Measurements on CdO3Ti (Pna21) find a volume of 11.03 Å³/atom (diffraction).
Task: estimate the SevenNet-l3i5 (machine-learned potential) result for CdO3Ti [#62].
Answer: volume 11.4 Å³ per atom

Q: What does PBEsol give for AuAg2Cu2In7 [P2] (-2% biaxial strain in the (001) plane)?
A: The volume is 19.6 Å³ per atom.

Task: estimate the PBE result for Mn2SeTe [#187].
Answer: volume 21.3 Å³ per atom

Q: What does PBEsol give for Ti2VTa2C5 [R-3m] (-0.75% biaxial strain in the (0001) plane)?
A: The volume is 10.0 Å³ per atom.

Q: What does PBE give for K2ZrMoO6 [P4/mmm]?
A: The volume is 13.6 Å³ per atom.

Task: estimate the PBE result for Nb4P8Pd3 [#115] (at 12 GPa).
Answer: volume 14.4 Å³ per atom

Q: What does PET-MAD-S 1.6 (machine-learned potential) give for PtNiGeSi [P21/m] (-1.5% uniaxial strain along [010])?
A: The volume is 14.2 Å³ per atom.

Task: estimate the PBEsol result for CsI6RbSr2 [#123] (at 2 GPa).
Answer: volume 45.7 Å³ per atom

Task: estimate the PET-OMat-S (machine-learned potential) result for CdMnSe2 [#160].
Answer: volume 27.8 Å³ per atom

Q: What does PET-OMAD-S (machine-learned potential) give for BiCsO2 [#15]?
A: The volume is 23.8 Å³ per atom.

Q: What does rVV10 give for GeSc3SbSe7 [P3m1]?
A: The volume is 25.4 Å³ per atom.

Q: What does PBEsol give for Al6NbTa [#12] (at 4 GPa)?
A: The volume is 15.2 Å³ per atom.

Task: estimate the GFN1-xTB (tight binding) result for Mo4SSe6Te [#6] (ε_[010] = +1.5%, uniaxial) (remark: doubtful: it relaxed to a cell whose proportions differ from the given one's by over 8%).
Answer: volume 20.0 Å³ per atom

Q: What does Stillinger-Weber (force field) give for SSeZn2 [#115] (biaxially strained by +3% in the (100) plane)?
A: The volume is 22.1 Å³ per atom.

In experiments on O2Si (P42/mnm), the volume is 7.77 Å³/atom (diffraction).
Task: estimate the r²SCAN result for rutile-type O2Si.
Answer: volume 7.8 Å³ per atom

Task: estimate the MACE-MPA-0 (machine-learned potential) result for ZrTa2Si3 [P-3m1].
Answer: volume 17.4 Å³ per atom

Task: estimate the PBE result for IrPt [#12] (at 8 GPa).
Answer: volume 14.7 Å³ per atom

Q: What does PET-OMAD-S (machine-learned potential) give for Cd2BeSe3 [P3m1]?
A: The volume is 24.2 Å³ per atom.

Task: estimate the PBE result for IrPtGeSi [Pm] (+3% biaxial strain in the (001) plane).
Answer: volume 16.1 Å³ per atom

Q: What does PBE give for chalcopyrite InLiTe2 [#122]?
A: The volume is 34.1 Å³ per atom.

Q: What does PBEsol give for AsBr2Ge2Rb [#187]?
A: The volume is 27.2 Å³ per atom.

Measurements on unstrained PtSe2 (P-3m1) find a volume of 20.18 Å³/atom (diffraction).
Q: What does r2SCAN+D3(BJ) give for 1T-PtSe2 [P-3m1] (+3% biaxial strain in the (0001) plane)?
A: The volume is 20.9 Å³ per atom.

Task: estimate the GFN1-xTB (tight binding) result for MoS2Se2Ti [#156] (ε_[1-100] = -1%, uniaxial) (remark: doubtful: it relaxed to a cell whose proportions differ from the given one's by over 8%).
Answer: volume 18.5 Å³ per atom

Experimentally, Ni2In3 (P-3m1) has a volume of 17.65 Å³/atom (diffraction).
Q: What does PET-OMAD-S (machine-learned potential) give for Ni2In3 [P-3m1]?
A: The volume is 17.4 Å³ per atom.

Task: estimate the LAK result for CGe2Si [#156] (at 4 GPa).
Answer: volume 17.9 Å³ per atom

Task: estimate the SevenNet-l3i5 (machine-learned potential) result for O6Pb2SnTi [#25].
Answer: volume 14.9 Å³ per atom

Q: What does optB88-vdW give for Al2LuO6Y [#164]?
A: The volume is 11.8 Å³ per atom.

Task: estimate the PBE result for Pd4ScZr [#216].
Answer: volume 17.5 Å³ per atom

Q: What does MACE-MPA-0 (machine-learned potential) give for B4Fe2NiPd [#6]?
A: The volume is 8.5 Å³ per atom.

Task: estimate the r²SCAN result for Hf2KLaO6 [#38].
Answer: volume 13.7 Å³ per atom

Task: estimate the MACE-MPA-0 (machine-learned potential) result for Ag3Pd3Sn2 [#187].
Answer: volume 17.8 Å³ per atom

Task: estimate the PET-OMat-S (machine-learned potential) result for FePt3Ni2 [Pmmm] (+1% biaxial strain in the (001) plane).
Answer: volume 13.7 Å³ per atom